Simulation summary

DFT (PBE) run on Si2CGe (R3m), (11-20) face, 6.7 Å film finished: WF = 4.48 eV
PBE+D3(BJ) run on Ga2TeSe (P-6m2), neutral Se interstitial, 32-atom cell, from the pure elements finished: defect formation energy = 1.56 eV
r2SCAN meta-GGA run on RhZr2 (I4/mcm), substitutional Fe on the Rh site (Fe_Rh), 1 in 8 finished: substitutional energy = 1.90 eV
HSEsol run on TiO2 (P6222) finished: computed electronic band gap = 5.01 eV [measured: TiO2 (phase not stated): band gap 3.0 eV (bulk)]
r2SCAN meta-GGA run on MgZn4S4Se (R3m) finished: hole effective mass (harmonic mean over directions) = 0.457 m₀
DFT (PBE) run on MoAl5 (P-1), neutral Mo vacancy, 36-atom cell finished: density of electronic states g(E) within roughly 0.4 eV on either side of the Fermi level = 0.309 states/eV per atom
r2SCAN meta-GGA run on ZnCdS2 (P3m1) finished: computed widest band gap in the vicinity of the Fermi level = 1.872 eV, computed ε(lowest unoccupied) − ε(highest occupied) = 1.872 eV
DFT (PBE) run on LiCsTeO4 (I-4) finished: formation energy from the elements = -1.48 eV per atom
rSCAN run on Ga2O3, (100) thin film, about 12 Å thick, with In for the outermost Ga finished: ionization potential = 7.06 eV
r2SCAN meta-GGA run on GaIn2Sc3N6 (C2/m), (100) face, 9.7 Å film finished: ionization potential = 4.31 eV
HSE06@PBE run on BN (Fmm2) finished: computed electronic band gap = 4.61 eV [measured: BN (hexagonal layered, P63/mmc): band gap 6.08 eV (two-photon excitation spectroscopy)]
DFT (PBE) run on SnMn2W (Fm-3m) (remark: doubtful) finished: density of electronic states g(E) within roughly 0.2 eV on either side of the Fermi level = 0.325 states/eV per atom